HSE06@PBE gives Ba3CdF8 (Pm-3m) a calculated band-gap energy of 6.6 eV.

DFT-LDA predicts that 4H-ZnS (P63mc (form 2) before relaxation) (remark: doubtful: it includes the strain energy of another functional's geometry) has a relative energy vs. the wurtzite polymorph of -1.91 meV per atom.

DFT (PBE) predicts that ordered Cd0.5Zn0.5Se (P-4m2) has a calculated band-gap energy of 0.7 eV. In experiments on Cd0.5Zn0.5Se (alloy, F-43m), the band gap is 2.1 eV (experimental value quoted from Adachi's 2009 compilation).

DFT (PBE) gives Ba2SrTi3O9 (P3m1) (under uniaxial strain of +2% in the [1-100] direction) a calculated Eg^dir of 2.358 eV.

GW (G0W0 from PBE) predicts that 4H-SiC (P63mc) (+2.4% uniaxial strain along [1-100]) has a calculated band-gap energy of 2.9 eV. When unstrained SiC (4H polytype, P63mc) is measured, the band gap is 3.26 eV.

HSE06 hybrid DFT predicts that ordered Sc0.5Al0.5N (P3m1) (under uniaxial strain of +1.2% in the [11-20] direction) has a calculated band-gap energy of 4.4 eV.

DFT (PBEsol) gives Ta2TiC2Si (I4mm) a density of states N(E) averaged over approximately EF ± 0.2 eV of 0.260 states/eV per atom, a ħω_p (directional average) of 2.557 eV, an ωp (basal plane) of 3.080 eV, a ρ × λ (directional average) of 32.84 10⁻¹⁶ Ω m² and an ab-plane ρ × λ of 22.83 10⁻¹⁶ Ω m².

MACE-MPA-0 (machine-learned potential) predicts that ScAl3O6 (P-3m1) has an atomic volume of 10 A^3/atom.

DFT (PBE) gives Ba2FeNbO6 (Pmm2) a magnetization M of 0.4 μB/atom.

DFT (PBE) predicts that ZnAl (Cm) ((001)-plane biaxial strain: -0.5%) has a longest Zn–X distance (X = first-shell neighbor) of 2.861 Å and an εzz (z normal to the (001) plane) of 0.415 %.

PET-MAD-S 1.6+D3(BJ) (machine-learned potential) predicts that InGa2Sb3 (P3m1) has an elastic stiffness constant C44 of 20.79 GPa, a Poisson's ratio (Voigt–Reuss–Hill average) of 0.270, a HV (empirical estimate) of 3.934 GPa, a longitudinal wave speed cL in a polycrystal of 3.827 km s⁻¹, a transverse sound velocity vt of the polycrystalline aggregate of 2.149 km s⁻¹ and a Debye temperature ΘD from the average sound velocity of 228.2 K.

r2SCAN+D4 gives CdPSe3 (R-3) (+2% biaxial strain in the (0001) plane, other dimensions held) a calculated Eg^dir of 1.781 eV.

DFT (PBE) predicts that Ti4WC5 (R-3m) has a ΔEf of -0.7 eV/atom.

DFT-LDA gives AgCo2Al3 (P2/m) an atomic volume of 13 A^3/atom.

HSE06 hybrid DFT predicts that cubic SrTiO3 (Pm-3m) has a calculated Eg^dir of 3.565 eV. As measured, it has a smallest direct gap of 3.75 eV (cubic perovskite).

HSE06@PBE gives SnSi3C4 (P-43m) (-1.2% uniaxial strain along [111]) a calculated band-gap energy of 2.4 eV.

DFT-LDA gives B2 NiMn ((001)-plane biaxial strain: -2%) an atomic volume of 11 A^3/atom. Measurements on unstrained NiMn (Pm-3m) find a volume of 13.23 Å³/atom (diffraction).

SevenNet-l3i5 (machine-learned potential) predicts that CsW3O9 (P6/mmm) has an atomic volume of 15 A^3/atom.

r2SCAN meta-GGA predicts that Mg2CdZn3O6 (Cm) (remark: doubtful: two programs disagree under PBEsol) has a hole effective mass mh* harmonically averaged over directions of 0.911 m_e.

SevenNet-0 (machine-learned potential) predicts that Ta2NbN3 (Cm) ((001)-plane biaxial strain: +2%) has an atomic volume of 11 A^3/atom.

DFT (PBEsol) gives natrite (Na2CO3) (under uniaxial strain of +1% in the [001] direction) a longest C–X distance (X = first-shell neighbor) of 1.297 Å and an average transverse strain of -0.184 %.

DFT (PBEsol) gives ZrHf3Si8 (Cm) a density of states N(E) averaged over approximately EF ± 0.4 eV of 0.247 states/eV per atom.

rev-vdW-DF2 gives GaN (P63/mmc) (remark: doubtful) a wavenumber of the lowest-lying optical phonon at the Brillouin zone centre (negative if imaginary) of 12.60 cm^-1.

SCAN gives HgTe (F-43m) an atomic volume of 34 A^3/atom. When HgTe (F-43m) is measured, the volume is 33.70 Å³/atom (diffraction).

PET-MAD-S 1.6 (machine-learned potential) gives GaAlPBi (Pmm2) an atomic volume of 26 A^3/atom.

DFT (PBEsol) predicts that RhCuCd4 (I422) (cell parameters taken from RhAuCd4) (remark: doubtful: the k-mesh, or the interpolation on it, may be too coarse) has a density of states N(E) averaged over approximately EF ± 0.2 eV of 0.167 states/eV per atom.

DFT-LDA predicts that SrHg4S5 (R-3m) has a density of states N(E) averaged over approximately EF ± 0.2 eV of 0.328 states/eV per atom.

PBE+D3(BJ) gives PbWN2Se2 (P4mm) an atomic volume of 20 A^3/atom.

PET-MAD-S 1.6 (machine-learned potential) gives Hf2SeS (Imm2) a compression modulus of 135 GPa.

DFT (PBE) predicts that RuCo8Zn7Sb8 (Fm-3m) has a magnetization M of 0.0 μB/atom.

DFT-LDA gives KNbCl6 (F-43m) (+0.8% biaxial strain in the (001) plane) a wavenumber of the lowest-lying optical phonon at the Brillouin zone centre (negative if imaginary) of -35.08 cm^-1.

DFT (PBEsol) predicts that LaYAl2O6 (R32) has an electron band mass of 1.24 m_e.